Crystal & Space group & System & measured & Functional & Remark & Result \\
\hline
orthorhombic Te$_2$Cl (ditellurium chloride) & Pnma, No. 62 & - & - & r2SCAN+rVV10 & - & net magnetic moment 0.00 μB per atom \\
LiDyPdBi & F-43m & - & - & DFT-r2SCAN & - & density 9.90 g/cm³; energy above competing phases 288 meV/atom; states at Fermi level 0.52 per eV per atom \\
kotoite-type trimagnesium diborate & - & - & - & GW (G0W0@r2SCAN) & - & calculated band gap 8.93 eV \\
rhombohedral CsGeF$_3$ & R3m, No. 160 & - & - & r2SCAN+rVV10 & - & density 4.29 g/cm³; cohesive energy 4.15 eV/atom \\
RbHg2AsBr2 & P-4m2 & - & - & DFT-r2SCAN & - & hole mass in the lightest direction 0.28 mₑ; density-of-states mass of the holes 3.21 mₑ; holes' distance to the next band at their edge 0.90 eV; holes' least distance to the next band, among the states near their edge 0.54 eV; distance from the holes' edge to the other spin's 0.00 eV \\
hexagonal CuTe (copper(II) telluride) & P6$_3$/mmc, No. 194 & - & CuTe (Pmmn): formation enthalpy = -23.19 kJ/mol (powder, 298 K, high-speed emf) & r2SCAN+rVV10 & - & formation energy 0.01 eV per atom \\
åkermanite (dicalcium magnesium disilicate) & - & temperature: 1600 & - & PET-MAD & - & difference between the largest and the smallest expansion along the cell's axes, from 300 K to 1600 K, in dynamics under a universal potential 1.7 10⁻⁶/K \\
hexagonal Ti$_4$HgInC$_2$ & P$\bar{6}$m2, No. 187 & - & - & DFT-PBEsol & - & resistivity at 300 K 15.1 μΩ cm \\
monoclinic AlRhO$_3$ & C2/m, No. 12 & - & - & DFT-r2SCAN & - & density 5.60 g/cm³; energy above competing phases 91 meV/atom; cohesive energy 5.54 eV/atom \\
tetragonal ScAgH & P4/nmm, No. 129 & - & - & DFT-r2SCAN & - & phonon-limited resistivity at 300 K along the best direction 12.57 μΩ cm; ratio of the highest to the lowest resistivity by direction 1.51; phonon-limited resistivity at 77 K by Ziman's formula in r2SCAN 2.13 μΩ cm; rise of the phonon-limited resistivity with temperature at 300 K in r2SCAN 0.39 % per K; Drude lifetime of the electrons at 300 K in r2SCAN 16.9 fs; plasma energy in r2SCAN 4.52 eV \\
tetragonal Zr$_2$NbGe$_2$ & P4/mbm, No. 127 & - & - & DFT-r2SCAN & - & calculated band gap 0.00 eV \\
MoO3·H2O & Cc & - & H2MoO4 (phase not stated): density = 3.112 g/cm³ & r2SCAN+D4 & - & density 3.72 g/cm³ \\
orthorhombic Ca$_2$PF & Pmmn, No. 59 & - & - & r2SCAN, of the electrons alone, at long wavelengths & - & refractive index 2.334; birefringence 0.406 \\
OsSb2 & Pnnm & - & - & DD-r2SCANH with spin-orbit coupling & - & excess of the least direct gap over the band gap by DD-r2SCANH 0.37 eV \\
tetragonal NaSrSn$_2$P$_2$ & P4mm, No. 99 & - & - & r2SCAN+rVV10 & - & volume 27.5 Å³ per atom \\
tetragonal Sr$_3$O(O$_2$)$_2$ & I4/mmm, No. 139 & - & - & DFT-r2SCAN & without LO-TO splitting & highest zone-center phonon frequency 959 cm⁻¹ \\
Zr2TiTc2 & I4/mmm & - & - & DFT (LDA) & - & formation energy -0.31 eV per atom \\
tetragonal MgTaCO & P4/nmm, No. 129 & - & - & r2SCAN+rVV10 & - & density 9.25 g/cm³; energy above competing phases 142 meV/atom; cohesive energy 6.91 eV/atom; states at Fermi level 0.10 per eV per atom \\
Ca2RhH6 & Fm-3m & - & - & DFT-r2SCAN & - & resistivity at 300 K 16.2 μΩ cm \\
alpha-Ta2C & P-3m1 & - & volume = 13.77 Å³/atom (293 K, diffraction) & DFT-r2SCAN & - & volume 13.8 Å³ per atom \\
tetragonal CaCdPb$_2$ & P4/mmm, No. 123 & wavelength: 633, thickness: 10 & - & PBEsol, from the optical spectrum & - & plasma energy of the free electrons 7.09 eV \\
ThTe & Pm-3m & - & - & r2SCAN+rVV10, from the optical spectrum & - & plasma energy of the free electrons 4.38 eV \\
orthorhombic K$_2$TeS$_2$ & Imm2, No. 44 & - & - & r2SCAN+rVV10 & - & volume 28.4 Å³ per atom \\
rhombohedral Na$_3$HgTl & R3m, No. 160 & - & - & DFT-r2SCAN & - & density 6.08 g/cm³; energy above competing phases 25 meV/atom; cohesive energy 1.32 eV/atom; states at Fermi level 0.31 per eV per atom \\
LaP3O9 & C2/m & - & - & DFT-HSE06 & - & calculated least direct gap 7.50 eV \\
LiBiO2 & Pnma & - & - & r2SCAN+D4 & - & density 7.35 g/cm³; energy above competing phases 42 meV/atom \\
CaRu2As2 & I4/mmm & - & - & isotropic Eliashberg theory in PBEsol & - & superconducting temperature by isotropic Eliashberg theory 0.0 K \\
tetragonal K$_3$Nb(O$_2$)$_4$ (potassium tetraperoxoniobate(V)) & I$\bar{4}$2m, No. 121 & - & - & DFT-HSE06 & - & calculated band gap 4.64 eV \\
Zn2PF & P21 & - & - & r2SCAN+rVV10 & - & volume 15.8 Å³ per atom \\
Li2PrBr3 & R3m & - & - & PBEsol, at 300 K with vibrations & - & volume at 300 K with vibrations by PBEsol 22.78 Å³ per atom \\
monoclinic NaCa$_4$Nb$_3$S$_{12}$ & P2$_1$/c, No. 14 & gap: HSE06, wavelength: 589, thickness: 500 & - & an independent-particle absorption spectrum (r2SCAN, shifted to HSE06's gap) & - & calculated height of the onset of absorption above the band gap 0.01 eV; refractive index at 589 nm 2.40; birefringence at 589 nm 0.155 \\
CsCl-type rubidium iodide & - & - & RbI (rocksalt, Fm-3m): band gap = 6.1 eV & r2SCAN+rVV10 & - & calculated band gap 4.19 eV \\